First-principles data

* ZnO, -1.2% [0001] uniaxial strain: DFT-r2SCAN (remark: without LO-TO splitting) highest zone-center phonon frequency 545 cm⁻¹ [lab value: unstrained ZnO (P63mc): highest zone-centre phonon 551.7 cm⁻¹ (single crystal, 10 K, inelastic neutron scattering)]
* Ga5PAs3Sb [R3m], on the lattice of In5PAs3Sb: DFT-r2SCAN (remark: without LO-TO splitting) highest zone-center phonon frequency 268 cm⁻¹
* Cd3Hg2Te5 [R3m]: Stillinger-Weber (force field) (remark: without LO-TO splitting) highest zone-center phonon frequency 201 cm⁻¹
* Zn2SSe [P-4m2], at 3 GPa: DFT-PBE (remark: without LO-TO splitting) highest zone-center phonon frequency 288 cm⁻¹
* Na6Cl5Br [Cmmm], -1.5% biaxial strain in the (010) plane: DFT-PBE (remark: without LO-TO splitting) highest zone-center phonon frequency 214 cm⁻¹
* CuPt-ordered GaInSb2, +2% (0001) biaxial strain: DFT (LDA) (remark: without LO-TO splitting) highest zone-center phonon frequency 208 cm⁻¹
* NbLi2SbO6 [R-3, rhombohedral], lattice fixed to that of Li2NbBiO6: SevenNet-l3i5 (machine-learned potential) (remark: without LO-TO splitting) highest zone-center phonon frequency 759 cm⁻¹
* MgIn3 [Pm-3m]: DFT-PBEsol (remark: without LO-TO splitting) highest zone-center phonon frequency 180 cm⁻¹
* GaIrLi2 [F-43m, cubic]: PET-OMAD-S (machine-learned potential) (remark: without LO-TO splitting) highest zone-center phonon frequency 434 cm⁻¹
* CdCl2 [R-3m, rhombohedral], shear strain of +1.5% between the [1-100] and [0001] directions: MACE-MPA-0+D3(BJ) (machine-learned potential) (remark: without LO-TO splitting) highest zone-center phonon frequency 229 cm⁻¹
* BiTaBr8 [P2/m]: r²SCAN+D3(BJ)-ATM (remark: without LO-TO splitting) highest zone-center phonon frequency 251 cm⁻¹
* Fe3Mn [Cmmm, orthorhombic]: SevenNet-l3i5 (machine-learned potential) (remark: without LO-TO splitting) highest zone-center phonon frequency 167 cm⁻¹
* InAs, -1.2% (111) biaxial strain: CHGNet 0.3.0 (machine-learned potential) (remark: without LO-TO splitting) highest zone-center phonon frequency 125 cm⁻¹ [lab value: unstrained InAs (F-43m): highest zone-centre phonon 221.8 cm⁻¹ (polycrystal, 295 K, micro-Raman)]
* ZnMg3O4 [Imm2, orthorhombic], -2% [100] uniaxial strain: DFT-PBE (remark: without LO-TO splitting) highest zone-center phonon frequency 549 cm⁻¹
* Ru: PET-MAD-S 1.6 (machine-learned potential) (remark: without LO-TO splitting) highest zone-center phonon frequency 228 cm⁻¹
* Ti2SrPbO6 [P4/mmm, tetragonal]: DFT-PBEsol (remark: without LO-TO splitting) highest zone-center phonon frequency 779 cm⁻¹
* 2H-WSe2, +3% [11-20] uniaxial strain: PBE+D3(BJ) (remark: without LO-TO splitting) highest zone-center phonon frequency 302 cm⁻¹ [lab value: unstrained WSe2 (P63/mmc): highest zone-centre phonon 310 cm⁻¹ (resonant Raman scattering)]
* Fe3Co5 [Amm2]: SevenNet-l3i5 (machine-learned potential) (remark: without LO-TO splitting) highest zone-center phonon frequency 292 cm⁻¹
* Mo3NbN4 [P2/m, monoclinic]: PET-OMat-S (machine-learned potential) (remark: without LO-TO splitting) highest zone-center phonon frequency 584 cm⁻¹
* CdSe [Fm-3m, cubic], +3.6% [111] uniaxial strain: DFT-PBE (remark: without LO-TO splitting) highest zone-center phonon frequency 77 cm⁻¹ [lab value: unstrained CdSe (wurtzite, P63mc): zone-centre TO phonon 172 cm⁻¹ (single crystal, E1)]
* TaTe4 [P4/mcc, tetragonal]: PET-MAD-S 1.6 (machine-learned potential) (remark: without LO-TO splitting) highest zone-center phonon frequency 168 cm⁻¹
* SnTiZr2S8 [C2/m, monoclinic]: PET-MAD-S 1.6 (machine-learned potential) (remark: without LO-TO splitting) highest zone-center phonon frequency 349 cm⁻¹
* MoAlN2 [P-3m1, trigonal], lattice fixed to that of VMoN2: DFT-r2SCAN (remark: without LO-TO splitting) highest zone-center phonon frequency 709 cm⁻¹
* hexagonal-diamond Ge [P6_3/mmc, hexagonal]: DFT-PBEsol (remark: without LO-TO splitting) highest zone-center phonon frequency 288 cm⁻¹ [lab value: highest zone-centre phonon 299 cm⁻¹ (4-layer polytype, powder, Raman)]